{"compound": "C₆Si₅Sn", "space_group": "P3m1", "system": "N substitutional on C (NC) (site 3 of 6), 5.56% N", "method": "DFT-PBE", "lattice constant a [Å]": 3.175, "lattice constant c [Å]": 15.60, "mean distance from the doped site to its 4 nearest neighbours [Å]": 1.945, "change in volume per atom [%]": -0.561}
{"compound": "gudmundite (FeSSb)", "system": "(010) facet, 5.8 Å film", "method": "DFT-PBEsol", "remark": "doubtful: the gap is so narrow that the bands may be crossed or inverted", "calculated band gap [eV]": 0.14}
{"compound": "As₂Se₃", "space_group": "C2/m", "method": "PBE+D3(BJ)", "lattice constant a [Å]": 13.21, "lattice constant b [Å]": 3.746, "lattice constant c [Å]": 9.258, "density [g/cm³]": 5.640, "mean distance to the nearest neighbour [Å]": 2.537, "β of the conventional cell [°]": 96.07, "experiment": "a = 13.37, b = 3.73, c = 9.31 Å (powder, diffraction, on the paper's own axes); As2Se3 (amorphous): density = 4.65 g/cm³"}
{"compound": "Cl₆CsRbSn", "space_group": "F4̄3m", "method": "DFT-PBEsol", "bulk modulus [GPa]": 12}
{"compound": "SiAl7", "space_group": "P4/mmm", "system": "Hg substituting for Si, 1 in 8", "method": "MACE-MPA-0 (machine-learned potential)", "substitution energy [eV]": 0.30}
{"compound": "Mg4SeTe3", "space_group": "Cm", "system": "neutral Cu interstitial, 32-atom cell, from the pure elements", "method": "DFT-PBE", "defect formation energy [eV]": 1.99}
{"compound": "Mg5AlIn", "space_group": "C2/m", "method": "PET-MAD-S 1.6 (machine-learned potential)", "shear modulus (Hill average) [GPa]": 24.46, "Young's modulus (Hill average) [GPa]": 62.03, "highest zone-centre vibration of the computed cell [cm⁻¹]": 308.3, "Poisson's ratio (Hill average)": 0.268, "longitudinal speed of sound in a polycrystal [km/s]": 5.212, "transverse speed of sound in a polycrystal [km/s]": 2.934}
{"compound": "ordered Cd₀.₂Zn₀.₈S₀.₈Se₀.₂", "space_group": "Imm2", "system": "neutral missing Zn atom (VZn) (site 2 of 4), 30-atom cell", "method": "DFT-PBE", "mean outward shift of the defect site's first shell of neighbours [Å]": 0.020, "largest shift of a host atom [Å]": 0.122}
{"compound": "GaMgNi₂", "space_group": "Fm3̄m", "system": "(110) facet, 4.1 Å film", "method": "MACE-MPA-0 (machine-learned potential)", "surface energy [J/m²]": 1.04}
{"compound": "Cl₄Zr", "space_group": "P2/c", "method": "DFT (LDA)", "volume [Å³ per atom]": 24.6, "experiment": "volume = 27.82 Å³/atom (diffraction)"}
{"compound": "Mg₂S₃Sn", "space_group": "Immm", "system": "(010) facet, 5.5 Å film", "method": "DFT-HSE06", "electron affinity [eV]": 2.47}
{"compound": "NbC", "space_group": "I4/mmm", "system": "neutral N interstitial, under +1.6% of biaxial strain in the (001) plane, 32-atom cell, C-rich", "method": "PET-OMat-S (machine-learned potential)", "defect formation energy [eV]": 3.50}
{"compound": "WMoSe2Te2", "space_group": "P3m1", "system": "neutral Mo-on-W antisite, under +2.25% of biaxial strain in the (0001) plane, 24-atom cell, from the pure elements", "method": "rev-vdW-DF2", "defect formation energy [eV]": -0.53}
{"compound": "C₅Ge₃Si₈", "space_group": "P4̄", "system": "As substitutional on Ge (AsGe) (site 1 of 2), 1 in 6", "method": "DFT-PBEsol", "lattice constant a [Å]": 4.835, "lattice constant c [Å]": 9.353, "mean distance from the doped site to its 4 nearest neighbours [Å]": 2.337, "change in volume per atom [%]": -0.350}
{"compound": "rock salt AgCl", "system": "(110) facet, 9.6 Å film", "method": "DFT-PBEsol", "mean distance to the nearest neighbour [Å]": 2.657, "distance between the film's outermost nuclei [Å]": 7.743, "shortest distance between two atoms [Å]": 2.611}
{"compound": "TiS", "space_group": "P63/mmc", "method": "DFT-PBE", "volume [Å³ per atom]": 14.9, "experiment": "volume = 15.18 Å³/atom (diffraction)"}
{"compound": "ordered MoS₁.₅Te₀.₅", "space_group": "P3m1", "system": "As substitutional on Te (AsTe), 1 in 4", "method": "PBE+D3(BJ)", "lattice constant a [Å]": 3.211, "lattice constant c [Å]": 12.36, "mean distance from the doped site to its 3 nearest neighbours [Å]": 2.580, "change in volume per atom [%]": -1.796}
{"compound": "ordered Ga₀.₅Al₁.₅O₃", "space_group": "Cm", "method": "DFT-PBEsol", "lattice constant a [Å]": 11.95, "lattice constant b [Å]": 2.960, "lattice constant c [Å]": 5.682}
{"compound": "Sb₂Te₃", "space_group": "Pnma", "method": "MACE-MPA-0+D3(BJ) (machine-learned potential)", "lowest optical phonon at the zone centre (negative if imaginary) [cm⁻¹]": 10.76}
{"compound": "ordered Hf₀.₅Zr₀.₅Se₂", "space_group": "P3̄m1", "system": "Br substitutional on Se (BrSe) (next to 3 Zr), under +1.5% of biaxial strain in the (0001) plane, 6.25% Br", "method": "rev-vdW-DF2", "lattice constant a [Å]": 3.784, "lattice constant c [Å]": 12.31, "mean distance from the doped site to its 3 nearest neighbours [Å]": 2.822, "change in volume per atom [%]": 0.461}
{"compound": "In₂NSb", "space_group": "P4̄m2", "system": "S substitutional on N (SN), 1 in 8", "method": "PET-MAD-S 1.6 (machine-learned potential)", "substitution energy [eV]": -2.12}
{"compound": "Ga2AlP3", "space_group": "P3m1", "method": "HSE03", "calculated widest gap near the Fermi level [eV]": 2.010, "calculated gap between filled and empty levels [eV]": 2.010}
{"compound": "beta-W-type InNb₃", "system": "Sn substitutional on In (SnIn), 1 in 8", "method": "DFT-PBEsol", "density of states within about 0.4 eV of the Fermi level [states/eV per atom]": 1.277}
{"compound": "AuPd", "space_group": "R3̄m", "system": "under +1% of biaxial strain in the (0001) plane ({111} on the underlying cubic axes)", "method": "DFT (LDA)", "remark": "doubtful", "density of states within about 0.4 eV of the Fermi level [states/eV per atom]": 0.687}